First-principles data

r²SCAN gives HfAl (Pm-3m, No. 221) a formation energy of -0.2 eV/atom. Experiment gives HfAl (Cmcm) a formation enthalpy of -79.79 kJ/mol (direct synthesis calorimetry). r²SCAN gives LiCa2Ir3 (P63/mmc, No. 194) a B0 of 118 GPa. r²SCAN gives CuAgZn2 (I4/mmm, No. 139) a formation energy of 0.0 eV/atom. r²SCAN gives NaCuO (I4/mmm, No. 139) a clamped-ion permittivity ε∞ computed with the r2SCAN functional of 4.35. GGA-PBE gives Rb2PtF4 (I4/mmm, No. 139) a V/N of 23 Å3/atom. r²SCAN predicts that LiBe5 (F-43m, No. 216) has a B0 of 95 GPa. DFT (r2SCAN) gives iron(III) tantalate (FeTaO4) (I41md, No. 109) (start: r²SCAN) an energy gap Eg of the r²SCAN calculation used as input to G₀W₀ of 1.67 eV. r2SCAN+U predicts that CuNiF6 (P-1) has a volumetric mass density of 4.55 g/cm^3 and an energy relative to competing phases of 27 meV/atom. r²SCAN predicts that TlOsO4 (I41/a) has a volumetric mass density of 7.03 g/cm^3, a cohesive energy of 4.62 eV/atom and a Fermi-level density of states of 0.07 per eV per atom. r2SCAN+D4 gives Li2(H2PO4)2·H2O (P1) a V/N of 10 Å3/atom. r2SCAN+U gives Ba2FeGeO6 (R-3m, No. 166) a formation energy of -2.4 eV/atom. r2SCAN+rVV10 gives Cs2SnGeI6 (I4/m, No. 87) a V/N of 43 Å3/atom. r2SCAN+rVV10 predicts that In2HfCl6 (P21/c, No. 14) has a modulus of rigidity (G) of 6 GPa and a Young's modulus E of 15 GPa. r2SCAN+rVV10 predicts that Cs2PbCrCl6 (I4/m, No. 87) has a calculated Eg^dir of 0.40 eV. r2SCAN+rVV10 predicts that TlAu3Se2 (P-3m1, No. 164) has a calculated band gap Eg of 0.9 eV. r²SCAN gives LuBiO3 (R3c, No. 161) a calculated Eg^dir of 3.69 eV. r2SCAN+U gives Na3CrCl6 (P-31c, No. 163) a calculated band gap Eg of 3.1 eV. HSE predicts that Zn2NBr (Ima2, No. 46) has a V/N of 18 Å3/atom. r²SCAN predicts that Hf5Si3B (P63/mcm, No. 193) has a V/N of 17 Å3/atom. r²SCAN gives hafnium titanate (HfTiO4) (I-4m2, No. 119) a V/N of 13 Å3/atom. GGA-PBE gives DyTl (P4/mmm, No. 123) a volumetric mass density of 11.19 g/cm^3, an energy relative to competing phases of -20 meV/atom and a Fermi-level density of states of 0.77 per eV per atom. r²SCAN predicts that YMgH6 (P4/mmm, No. 123) has a volumetric mass density of 3.28 g/cm^3, a cohesive energy of 2.68 eV/atom and a Fermi-level density of states of 0.083 per eV per atom. r²SCAN gives LiGaSiO4 (I-4, No. 82) a formation energy of -2.6 eV/atom. HSE gives Cs3Zn4Sb5O18 (C2/m, No. 12) a calculated band gap Eg of 2.2 eV.